Simulation summary

[r²SCAN] N6 Sc1 Ti4 (space group Cmcm): bulk modulus = 245 GPa
[r²SCAN] Ce3 Cu4 Si4 (space group Immm) (remark: the magnetic order is undecided): largest atomic moment = 0.86 μB, magnetisation = 0.00 T, size of the spin polarisation at Fermi level = 0.00 %, lead of parallel spins over the best other order = -3 meV per magnetic atom
[r2SCAN+rVV10] Bi7VSb24S48 (space group Cm) (remark: the magnetic order is undecided): largest atomic moment = 1.80 μB, magnetisation = 0.01 T, lead of parallel spins over the best other order = 0.0 meV per magnetic atom
[r²SCAN] F48 In8 Mn1 P7 (space group P1), (011)-oriented surface (remark: perhaps lowered by a distortion): surface energy = 0.2 J/m²
[the study of adsorption in HSE06+D4 (starting from r2SCAN's structures)] Ag1 In1 Mg2 S4 (space group Pmn21), (010)-oriented surface, slab: large: adsorption energy of CO by HSE06+D4 = -0.42 eV
[HSE] Na2GeSe3 (space group P21/c): calculated least direct gap = 2.66 eV, calculated band gap with spin-orbit coupling = 2.61 eV, density = 3.59 g/cm³, energy above competing phases = -6 meV/atom; vs observed: band gap = 2.6 eV (absorption edge in optical transmission); Na2GeSe3 (monoclinic, second modification): density = 3.76 g/cm³ (experimental density)
[DD-r2SCANH with spin-orbit coupling] Mg2ZnSeS2 (space group Cmc21): excess of the least direct gap over the band gap by DD-r2SCANH = 0.00 eV
[r2SCANh] Bi8 O48 Pb1 Sr16 Y7 (space group P-1): calculated band gap = 0.5 eV
[r²SCAN] stannite CuZn2InS4 (space group I-42m): calculated least direct gap = 1.19 eV
[r²SCAN] BaAu2 (space group P6/mmm): magnetic moment = 0.0 μB per atom
[r2SCAN, against HSE06's band edges] CuZn2AlSe4 (space group I-42m), interstitial N: defect's donor level, below the conduction-band bottom = 1.82 eV, defect's acceptor level, above the valence-band top = 1.26 eV, defect's deepest level, from the nearer band edge = 0.98 eV
[r2SCAN+rVV10] Br4 Li1 Sc1 (space group P2/c): bulk modulus = 18 GPa
[r²SCAN] Nb2 Pt3 (space group Immm), (015)-oriented surface: work function = 4.7 eV
[r²SCAN] Hf1 Pd6 Ta1 (space group P4/mmm), (113)-oriented surface: work function = 4.5 eV
[r²SCAN] Ca3 P4 Pd4 (space group Immm): density = 5.82 g/cm³, energy above competing phases = 75 meV/atom, cohesive energy = 4.27 eV/atom, states at Fermi level = 0.44 per eV per atom
[r²SCAN] Hf1 Si6 Ta2 (space group C222): density = 8.79 g/cm³, energy above competing phases = 26 meV/atom, cohesive energy = 6.06 eV/atom, states at Fermi level = 0.19 per eV per atom